DFT results

compound	space group	system	method	mean atomic volume [Å3/atom]	experiment
In₂TaTi₃	P4/mmm	under 7.5 GPa pressure	PBEsol	17.1	-
Al₄PAsSb₂	Pmm2	-	PET-OMat-S (machine-learned potential)	25.9	-
PdF2-type magnesium fluoride	-	-	PET-OMAD-S (machine-learned potential)	10.1	MgF2 (P42/mnm): volume = 10.87 Å³/atom (diffraction)
Ag₂MgBaTe₂F₂	P4mm	-	r2SCAN-L	22.0	-